Calculated properties

Q: What does r²SCAN give for AgZnAsO<sub>4</sub> (space group I-4) ((001) biaxial strain, ε = +0.75%)?
A: The volume is 15 Å³ per atom.

Task: estimate the PBEsol+D3(BJ) result for Cd6SeTe5 (space group R3).
Answer: harmonic mean of the directional hole effective masses 0.150 m₀

Task: estimate the rMS-RPBEl result for ferroelectric LN (space group R3c).
Answer: volume 11 Å³ per atom
In experiments on LiNbO3 (R3c), the volume is 10.62 Å³/atom (300 K, diffraction).

Q: What does HSE give for Rb<sub>2</sub>TiF<sub>4</sub>Cl<sub>2</sub> (space group C2/m)?
A: The calculated E<sub>gap</sub> is 5.0 eV.

Task: estimate the SevenNet-0 (machine-learned potential) result for NbCu<sub>2</sub>Al (space group P6<sub>3</sub>/mmc).
Answer: volume 15 Å³ per atom

Task: estimate the GGA-PBEsol result for LaCoSi (space group I4<sub>1</sub>md) (lattice parameters set to LaPdSi values).
Answer: near-Fermi-level density of states (DOS, window half-width ≈ 0.2 eV) 1.143 states/eV per atom

Task: estimate the r²SCAN result for Ag<sub>2</sub>In<sub>2</sub>Se<sub>3</sub>S (space group Pm).
Answer: volume 27 Å³ per atom

Task: estimate the DFT-LDA result for InAl3Sb4 (space group Pmm2) (-0.8% uniaxial strain along [100]).
Answer: strain energy per atom 0.457 meV per atom and axial stress under uniaxial loading (tensile positive) -0.604 GPa

Q: What does rev-vdW-DF2 give for 1T-hafnium disulphide (+3.6% [1-100] uniaxial strain)?
A: The volume is 22 Å³ per atom.

Task: estimate the GGA-PBEsol result for YLuV<sub>2</sub>Se<sub>8</sub> (space group I-4) ((001) biaxial strain, ε = +0.75%).
Answer: softest optical mode frequency at q = 0 (negative if unstable) 27.37 cm-1

Q: What does MACE-MPA-0 (machine-learned potential) give for WMoRh<sub>2</sub> (space group Pmm2)?
A: The volume is 15 Å³ per atom.

Task: estimate the HSE result for SrCu<sub>2</sub>O<sub>2</sub> (space group I4<sub>1</sub>/amd) (+2% [001] uniaxial strain).
Answer: calculated E<sub>gap</sub> 3.2 eV
When unstrained SrCu2O2 (tetragonal, I41/amd) is measured, the optical gap is 3.3 eV (direct, approximate).

Task: estimate the GGA-PBEsol result for In<sub>2</sub>SnBr<sub>2</sub>I<sub>2</sub> (space group C2/m).
Answer: harmonic mean of the directional hole effective masses 0.462 m₀, Voigt–Reuss–Hill shear modulus 7.10 GPa, Young's modulus E in the Hill approximation 18.82 GPa, polycrystalline Poisson's ratio ν (Hill average) 0.325 and longitudinal wave velocity of the polycrystalline aggregate 2.328 km/s

Q: What does mBEEF give for AgTi<sub>4</sub>SnC<sub>2</sub> (space group P-6m2) (lattice parameters set to MgTi<sub>4</sub>SnC<sub>2</sub> values)?
A: The near-Fermi-level density of states (DOS, window half-width ≈ 0.2 eV) is 0.578 states/eV per atom.

Task: estimate the PET-OMat-S+D3(BJ) (machine-learned potential) result for hexagonal Al<sub>4</sub>SiC<sub>4</sub> (remark: without LO-TO splitting).
Answer: highest optical phonon frequency at Γ 877 cm-1

Task: estimate the HSEsol result for lithia (space group P4<sub>2</sub>/mnm) ((001) biaxial strain, ε = +2%).
Answer: calculated smallest direct gap 4.766 eV

Task: estimate the r²SCAN result for BaMoAsO<sub>6</sub> (space group P312).
Answer: net spin moment 0.1 Bohr magnetons per atom

Q: What does GGA-PBEsol give for BaAs<sub>3</sub> (space group C2/m) (remark: without LO-TO splitting)?
A: The highest optical phonon frequency at Γ is 242 cm-1.

Task: estimate the PET-MAD-S 1.6 (machine-learned potential) result for Mg<sub>3</sub>HgSe<sub>4</sub> (space group P-43m) ((111) biaxial strain, ε = +0.8%).
Answer: strain energy per atom 0.955 meV per atom and ⟨σ<sub>∥</sub>⟩ (tension positive) 0.694 GPa

Q: What does SevenNet-0 (machine-learned potential) give for WIrCuAl<sub>3</sub> (space group P2/m) (remark: doubtful: it relaxed to a cell whose proportions differ from the given one's by over 8%)?
A: The bulk modulus is 131 GPa.

Task: estimate the rigid-ion Morse (force field) result for α-quartz germanium oxide ((0001) biaxial strain, ε = -3%).
Answer: strain energy per atom 3.929 meV per atom and ⟨σ<sub>∥</sub>⟩ (tension positive) -1.367 GPa

Q: What does r²SCAN+SOC give for SrCdIn (space group C2/m)?
A: The formation enthalpy is -0.5 eV per atom.

Q: What does GGA-PBEsol give for Rb<sub>3</sub>Cr<sub>3</sub>TeS<sub>5</sub> (space group Cm)?
A: The Voigt–Reuss–Hill shear modulus is 29.77 GPa, the Young's modulus E in the Hill approximation is 75.20 GPa, the highest zone-center phonon frequency of the computed cell is 311.0 cm-1, the largest on-site spin moment is 2.866 Bohr magnetons, the formation energy referenced to the R3m phases of RbCrS<sub>2</sub> and RbCrTe<sub>2</sub> is 36.42 meV per atom and the polycrystalline Poisson's ratio ν (Hill average) is 0.263.

Q: What does GGA-PBEsol give for Ta<sub>2</sub>AgCu (space group P4mm)?
A: The softest optical mode frequency at q = 0 (negative if unstable) is 118.1 cm-1.

Q: What does GGA-PBEsol give for TaZrN<sub>2</sub> (space group P-62m)?
A: The softest optical mode frequency at q = 0 (negative if unstable) is 132.1 cm-1, the phonon-limited basal-plane resistivity at 300 K is 18.40 μΩ·cm, the e-ph resistivity at 300 K (I ∥ c) is 38.22 μΩ·cm, the λ is 0.401 and the electron MFP at 300 K is 5.324 nm.

Q: What does GGA-PBEsol give for AgAl7 (space group P4/mmm) (remark: doubtful)?
A: The near-Fermi-level density of states (DOS, window half-width ≈ 0.2 eV) is 0.379 states/eV per atom.

Task: estimate the AM05 result for B<sub>7</sub>N<sub>2</sub>P<sub>4</sub>As (space group R3m) (remark: doubtful: it includes the strain energy of another functional's geometry).
Answer: formation enthalpy -0.3 eV per atom

Q: What does PET-MAD-S 1.6+D3(BJ) (machine-learned potential) give for LiIO3 (space group P63)?
A: The Tr(κ<sub>L</sub>)/3 at 300 K is 2.895 W/m·K, the κ<sub>lat</sub> ⊥ c at 300 K is 2.770 W/m·K, the c-axis κ<sub>lat</sub> at 300 K is 3.145 W/m·K and the average lattice thermal conductivity of the isotopically pure crystal at 300 K is 2.902 W/m·K.
When it is measured, the thermal conductivity is 1.27 W/(m K) (α, single crystal, in the basal plane), the thermal conductivity is 1.27 W/(m K) (in the basal plane, 298 K) and the thermal conductivity is 0.65 W/(m K) (α, single crystal, along c).

Q: What does GGA-PBEsol give for NaMg<sub>2</sub>AlS<sub>4</sub> (space group I-42m)?
A: The single-crystal elastic constant C33 is 40.36 GPa, the single-crystal elastic constant C44 is 26.44 GPa, the polycrystalline Poisson's ratio ν (Hill average) is 0.362, the longitudinal wave velocity of the polycrystalline aggregate is 5.516 km/s, the transverse sound velocity v<sub>t</sub> of the polycrystalline aggregate is 2.568 km/s and the θ<sub>D</sub> from elastic constants is 305.2 K.

Task: estimate the r²SCAN result for Ga<sub>4</sub>AlN<sub>2</sub>As<sub>3</sub> (space group R3m).
Answer: softest optical mode frequency at q = 0 (negative if unstable) 49.82 cm-1

Task: estimate the vdW-DF-C09 result for GaAl2BN4 (space group I-42m) (-3% biaxial strain in the (001) plane).
Answer: calculated smallest direct gap 3.309 eV

Q: What does HSE give for CuNiGe<sub>3</sub>O<sub>8</sub> (space group Cm) (-2.25% (100) biaxial strain, out-of-plane dimension fixed) (remark: doubtful: two programs disagree under PBEsol)?
A: The calculated E<sub>gap</sub> is 3.6 eV.